Simulation summary

ordered GaTe0.5Se0.5 (space group No. 160) | PBEsol+D3 | volume: 26.4 Å³/atom
K2Zn6O7 (space group P42/mnm) | MACE-MPA-0 (machine-learned potential) | volume: 13.8 Å³/atom; vs experiment: K2Zn6O7 (P42nm): volume 13.20 Å³/atom (diffraction)
PbTiO3 (space group No. 160) | MACE-MPA-0 (machine-learned potential) | volume: 13.0 Å³/atom; vs experiment: PbTiO3 (P4mm): volume 12.66 Å³/atom (90 K, diffraction)
TiPtSiGe (space group No. 31) | PET-OMAD-S (machine-learned potential) | volume: 15.7 Å³/atom
NaCl-type BaS | PBE+D3(BJ) | volume: 33.0 Å³/atom; vs experiment: volume 32.58 Å³/atom (diffraction)
SnGeBi4Te8 (space group No. 8) | PBE+D3(BJ) | volume: 32.3 Å³/atom
CoCuAl (space group No. 107) | MACE-MPA-0 (machine-learned potential) | volume: 11.8 Å³/atom
MgCdZn6O8 (space group Cm) | SevenNet-l3i5 (machine-learned potential) | volume: 12.9 Å³/atom
PtPd3Ni2Si3 (space group No. 38) | MACE-MPA-0 (machine-learned potential) | volume: 13.4 Å³/atom
PbSiC2 (space group No. 115) | PBEsol | volume: 13.7 Å³/atom
ordered Al0.5Ga1.5O3 (space group No. 8) | PET-OMAD-S (machine-learned potential) | volume: 10.2 Å³/atom
YScInN3 (space group No. 107) | PET-OMAD-S (machine-learned potential) | volume: 12.7 Å³/atom
Sc4MgZnO8 (space group F-43m) | LDA | volume: 11.4 Å³/atom
RuPdSi4 (space group No. 166) | PBEsol | volume: 15.3 Å³/atom
H4AsF (space group No. 36) | SevenNet-l3i5+D3(BJ) (machine-learned potential) | volume: 21.8 Å³/atom
body-centered cubic Ta | ADP (force field) | volume: 18.0 Å³/atom; vs experiment: volume 18.06 Å³/atom (diffraction)